Calculated properties

At the PBEsol level, TiZr2TaSi4 (Pmm2, orthorhombic) shows an a of 3.716 Å, a cell length b of 7.623 Å, a c-axis length of 4.583 Å, a density of 6.697 g/cm3 and a mean NN distance of 2.660 Å.

At the PBEsol level, LaYAl2O6 (P4/mmm) (at 5 GPa) shows a volumetric strain of -2.224 %.

At the r2SCAN level, HfTiO4 (Pc) shows a shortest Hf nearest-neighbour distance of 2.044 Å and a longest Hf–X distance (X = first-shell neighbor) of 2.374 Å.

At the LDA level, SiC (silicon carbide) (P3m1, trigonal) shows an energy per atom referenced to the P63mc structure of 1.01 meV/atom.

According to HSE06, a sheet of WMoO6 (+2% biaxial strain in its plane) has a computed band gap of 1.07 eV.

At the PBE level, zinc-blende SiGe shows an energy per atom referenced to the I-4m2 structure of -282.3 meV/atom.

According to PBEsol, L10 NiCu (P4/mmm, tetragonal) has a formation enthalpy of 0.05 eV/atom.

According to PBE, Pd3Bi2AlI2 (I-4m2, tetragonal) (on the lattice of Pd3In2AlI2) has a computed band gap of 0.00 eV.

At the PET-OMAD-S (machine-learned potential) level, Zn3P2 (Pn-3m) shows an atomic volume of 17.7 A^3/atom. Experimentally, Zn3P2 (P42/nmc) has a volume of 18.59 Å³/atom (diffraction).

According to WC, YCu (Pm-3m, cubic) has an atomic volume of 20.1 A^3/atom.

According to PBE+D3(BJ), ZrTe2 (P-3m1) has an atomic volume of 28.4 A^3/atom.

According to r2SCAN, PbSi4CGe4 (R3m, rhombohedral) has a density of states within about 0.2 eV of the Fermi energy of 0.146 states/eV per atom.

According to PBEsol, Pd4Se (P-42_1c, tetragonal) has an atomic volume of 15.4 A^3/atom.

At the PW91 level, PdNi6In5 (Imm2, orthorhombic) (+2% biaxial strain in the (001) plane, other dimensions held) shows a density of states within about 0.4 eV of the Fermi energy of 0.632 states/eV per atom.

At the PBEsol level, Fe3Ir6GeSi2 (P-3m1, trigonal) (on the lattice of Fe3Co6GeSi2) shows a density of states within about 0.4 eV of the Fermi energy of 0.876 states/eV per atom, a DOS spin polarization near EF of -42.14 % and a largest local magnetic moment (spin contribution) of 2.381 μ_B.

At the PET-OMAD-S (machine-learned potential) level, Ta2NbCN2 (P3m1, trigonal) shows a second-order elastic constant C44 of 161.7 GPa, a Poisson's ratio (Hill) of 0.250, an aggregate compressional wave velocity VP of 6.497 km/s, a vt (polycrystal) of 3.753 km/s and a θD^el of 560.1 K.